Formula, Symmetry, System, Method, Result, experiment
4Hb-S₂Ta, P6₃/mmc, -, LDA+SOC, density of states within about 0.4 eV of the Fermi energy 0.534 states/eV per atom, -
tetragonal CaGePt₂Si, P4/nmm, -, PBEsol, enthalpy of formation -0.91 eV atom⁻¹, -
monoclinic CrCuP₂Se₆, C2, -, HSE06, net magnetization 0.30 μB/atom, -
AgInSe2, P42/m, +0.5% uniaxial strain along [100], PBEsol, cell volume per atom 31.9 Å³/atom, unstrained AgInSe2 (I-42d): volume 27.27 Å³/atom (diffraction)